Formula; Space group; Case; measured; Theory; Remark; Result
Cr3B2; P4/mbm, tetragonal; -; Cr3B2 (phase not stated): density 6.1 g/cm³; DFT-r2SCAN; -; "ρ 6.64 g cm⁻³; energy relative to competing phases 34 meV per atom; atomisation energy per atom 4.87 eV/atom; DOS at the Fermi level 0.77 per eV per atom"
MgHg2Se2S; Cmc21, orthorhombic; potassium interstitial; -; r²SCAN+rVV10; may include the filling of a band; single-K insertion potential 0.38 V
YHf3N4; Pm-3m, cubic; -; -; r²SCAN+rVV10; -; "shear modulus 176 GPa; Young's modulus E 431 GPa"
SnTe3; P21/m, monoclinic; -; -; optB86b-vdW; -; computed band gap 0.00 eV
double perovskite Ca2ScSbO6; -; -; -; DFT-r2SCAN; -; V/N 12.2 Å³ per atom
rock-salt CdS; Fm-3m; -; CdS (P63mc): band gap 2.42 eV (bulk); G0W0 with spin-orbit coupling; -; computed band gap 1.36 eV
CsCl-type VFe; -; -; -; DFT-r2SCAN; -; "ρ 7.01 g cm⁻³; energy relative to competing phases 55 meV per atom; atomisation energy per atom 4.72 eV/atom; DOS at the Fermi level 0.81 per eV per atom"
TbTeI (001); Pmmn, orthorhombic; -; -; r²SCAN+rVV10; -; E_surf 0.11 J/m^2
Tm3RuZn2; P4/mmm, tetragonal; -; -; DFT-r2SCAN; -; heat of formation -0.48 eV/atom
LiPdSi (0001); P63/mmc, hexagonal; -; -; DFT-r2SCAN; -; E_surf 0.73 J/m^2
Cd4MnTe5; I-4, tetragonal; -; -; r²SCAN+rVV10; the magnetic order is undecided; "maximum magnetic moment on an individual atom 4.38 μ_B; saturation magnetic polarisation J_s 0.00 T; min(E_non-FM) − E_FM -5 meV per magnetic atom"
YSbSe3; Pnma, orthorhombic; -; -; DFT-r2SCAN; -; electronic dielectric permittivity ε_el (r2SCAN meta-GGA) 11.64
BiSbTe3; P2/m; -; -; DFT-HSE06; -; "computed min. direct gap 0.47 eV; computed energy gap including spin-orbit interaction 0.16 eV"
ordered MgSe0.8S0.2; Immm, orthorhombic; -; -; a fit to the RPA's screening (on r²SCAN's bands); -; inverse screening length 1.24 Å⁻¹
MnFeB (131); Fmmm, orthorhombic; -; -; DFT-r2SCAN; -; WF 4.44 eV
Si(CN2)2; Pn-3m, cubic; -; -; DFT-HSE06; -; computed min. direct gap 5.57 eV
barytocalcite BaCa(CO3)2; -; -; -; DFT-HSE06; -; computed band gap 6.72 eV
zinc-blende BP; F-43m, cubic; -; volume 11.68 Å³/atom (diffraction); DFT-HSE06; -; V/N 11.6 Å³ per atom
Co9Si4B2; I-42m, tetragonal; carbon interstitial; -; DFT-r2SCAN; -; "C binding energy (one added atom) -2.08 eV; effective volume of one added carbon atom 5.3 Å^3; M_tot(host cell + one C atom) − M_tot(host cell) 1.33 μ_B"
Co7PdSi16; Fm-3m, cubic; -; -; DFT-r2SCAN; -; V/N 12.8 Å³ per atom
LuBiO4; P4/nbm; -; -; DFT-HSE06; -; V/N 12.6 Å³ per atom
ordered Fe3Ge0.5Si0.5 (112); P4/mmm, tetragonal; -; -; RPBE; relaxed again to a c axis 8% shorter than its try's; O adsorption energy (RPBE) -0.639 eV
SrNb8O14; Pbam, orthorhombic; carbon interstitial; -; DFT-r2SCAN; may include the filling of a band; C binding energy (one added atom) -0.80 eV
Ba3Te4O11; P-1; -; -; r²SCAN+rVV10; -; bulk modulus B_0 38 GPa
Ca3LaP3; P213; -; -; DFT-HSE06; -; computed band gap 1.89 eV
Pb5Bi3 (103); I4/mcm, tetragonal; -; -; r²SCAN+rVV10; -; WF 3.96 eV
Bi2O2(SO3); P1, triclinic; no spin; -; DFT-HSE06; -; computed band gap 3.67 eV
MgPdIn4; I4/mcm, tetragonal; neutral missing indium atom; -; DFT-r2SCAN; -; change in total supercell magnetisation on introducing a vacancy 0.00 μ_B
Ta3Ge2 (211); P4/mbm, tetragonal; -; -; DFT-r2SCAN; -; E_surf 1.65 J/m^2
Ti3InN (100); Pm-3m, cubic; -; -; RPBE; on the Ti2N side of (100), next to Ti; "dissociation barrier of adsorbed N2 (RPBE) 0.76 eV; DFT-RPBE energy of side-by-side N2 dissociation products -1.91 eV"
ZnAlON; Pca21; -; -; r²SCAN+rVV10; -; bulk modulus B_0 180 GPa
CdAlSbTe (010); Pmn21, orthorhombic; slab: large; -; the study of adsorption in HSE06 (starting from r²SCAN+rVV10's structures); at this coverage; hydrogen adsorption energy calculated with the HSE06 hybrid functional 1.67 eV